compound & space group & system & functional & result & measured \\
\hline
W2GeSi3 & P2/m & Sb substituting for Ge, 1 in 4 & r²SCAN & cell length a 4.597 Å; b 4.616 Å; lattice parameter c 8.007 Å; average distance from the dopant site to its 10 nearest neighbors 2.734 Å; volume change per atom 2.323 % & - \\
C3 Ge1 Si2 & No. 156 & P_{Si} (3-fold site), 1 in every 8 substituted & PBE & cell length a 3.137 Å; lattice parameter c 7.981 Å; average distance from the dopant site to its 3 nearest neighbors 1.913 Å; volume change per atom -0.636 % & - \\
Cu1 Ga1 S2 & No. 31 & As_{S} (next to 1 Cu and 3 Ga), 1 in every 16 substituted & PBE+D3(BJ) & cell length a 3.747 Å; b 7.512 Å; lattice parameter c 5.345 Å; average distance from the dopant site to its 4 nearest neighbors 2.381 Å; volume change per atom 0.762 % & - \\
B1 Fe1 Ni1 & No. 69 & - & r²SCAN & cell length a 4.179 Å; b 7.028 Å; lattice parameter c 7.246 Å; calculated density 7.825 g/cm^3; avg. NN distance r_NN 2.130 Å; average distance d_avg from Fe to the 15 nearest atoms 2.479 Å & - \\
Al3 Ga2 In1 N6 & No. 8 & Zn_{Ga} (site 2 of 2), 1 in every 6 substituted & PBE & cell length a 11.91 Å; b 3.217 Å; lattice parameter c 7.711 Å; average distance from the dopant site to its 4 nearest neighbors 2.038 Å; volume change per atom 0.256 % & - \\
Ti2CGe MAX phase & No. 194 & vanadium-for-Ti substitution, 1 in every 16 substituted & PBE & cell length a 3.080 Å; lattice parameter c 12.97 Å; average distance from the dopant site to its 3 nearest neighbors 2.063 Å; volume change per atom -0.890 % & - \\
ordered In0.75Al0.25N & No. 156 & - & PBE & cell length a 3.463 Å; lattice parameter c 11.33 Å & - \\
ordered In0.5Ga0.5AlO3 & No. 146 & N_{O} (3-fold site), doped with 16.7% nitrogen & PBE & cell length a 5.121 Å; lattice parameter c 13.56 Å; average distance from the dopant site to its 3 nearest neighbors 2.001 Å; volume change per atom 2.137 % & - \\
Cd1 I2 & No. 160 & - & PBE+D3(BJ) & cell length a 4.249 Å; lattice parameter c 122.5 Å; calculated density 5.717 g/cm^3; avg. NN distance r_NN 3.001 Å; mean interlayer distance 6.805 Å & a = 4.24, c = 123.03 Å (diffraction); Cd1 I2 (α): density 5.67 g/cm³ \\
KAlF4 & P4/mbm & - & PBEsol & cell length a 5.044 Å; lattice parameter c 6.185 Å; calculated density 2.999 g/cm^3; avg. NN distance r_NN 1.972 Å; average distance d_avg from K to the 8 nearest atoms 2.844 Å & a = 5.043, c = 6.164 Å (tetragonal, neutron diffraction) \\
Al1 O3 Y1 & No. 74 & Sc_{Y}, 1 in every 8 substituted & PBE & cell length a 5.242 Å; b 7.500 Å; lattice parameter c 5.252 Å; average distance from the dopant site to its 5 nearest neighbors 2.188 Å; volume change per atom -0.624 % & - \\
Sn2S3Se & - & Ge substituting for Sn (next to 5 S and 1 Se) in a sheet, 1 in 12 & PBEsol & cell length a 3.669 Å; b 12.68 Å; thickness excluding van der Waals radii 3.293 Å; average distance from the dopant site to its 6 nearest neighbors 2.467 Å; relative change in area per atom -1.078 % & - \\
S4 Sn1 Ta1 & No. 10 & - & PBE+D3(BJ) & cell length a 5.629 Å; b 3.503 Å; lattice parameter c 6.473 Å; calculated density 5.568 g/cm^3; avg. NN distance r_NN 2.489 Å; lattice parameter β (conventional cell) 91.03 ° & - \\
B2NP & R3m & Ga substituting for B (next to 1 N), 1 in 26 & r²SCAN & cell length a 2.936 Å; lattice parameter c 14.55 Å; average distance from the dopant atom to the nearest neighboring atom 1.859 Å; volume change per atom 2.896 % & - \\
2H-SiC & No. 186 & In_{Si}, 1 in every 18 substituted & PBEsol & cell length a 3.100 Å; lattice parameter c 5.112 Å; average distance from the dopant site to its 4 nearest neighbors 2.134 Å; volume change per atom 2.692 % & - \\
Cd3ZnSe2Te2 & P3m1 & - & r²SCAN & cell length a 4.398 Å; lattice parameter c 14.51 Å & - \\